Computed values

compound, space group, system, theory, V/N [Å^3/atom], expt.
Pb4AsI5, "C2/m, monoclinic", -, rev-vdW-DF2, 40.7, -
Ag2Zr2Ca, "I4/mmm, tetragonal", -, rev-vdW-DF2, 23.6, -
cadmium orthosilicate, "Pbam, orthorhombic", -, SevenNet-0 (machine-learned potential), 11.2, -
BiSnCu, "F-43m, cubic", -, LDA, 23.2, -
TiAl3-type InPd3, -, at 2.5 GPa, PET-OMat-S (machine-learned potential), 16.2, -
Nb3Ti, "P4/mmm, tetragonal", -, r2SCAN, 17.7, -
AlGaPbS4, "P4/nbm, tetragonal", -, PBEsol, 22.7, -
Sr6Te2S3Se, "C2, monoclinic", -, PBEsol, 30.2, -
lithium zinc arsenide, "P63mc, hexagonal", -, r2SCAN, 16.6, -
PdAlSn, F-43m, -, PBEsol, 19.3, -
NiFe2, "C2/m, monoclinic", -, MEAM (force field), 11.7, -
PbTi2Zr2Sb, "I4mm, tetragonal", -, PBEsol, 20.5, -
SnCdCu2Se2S2, "Fmm2, orthorhombic", -, LDA, 21.6, -
lanthanum fluoride sulfide, "P63/mmc, hexagonal", -, AM05, 19.1, LaSF (P4/nmm): volume 19.09 Å³/atom (diffraction)
LiCsS, "P-6m2, hexagonal", -, r2SCAN, 27.6, -
AlRuTi4N2, "P-6m2, hexagonal", -, PET-MAD-S 1.6 (machine-learned potential), 12.7, -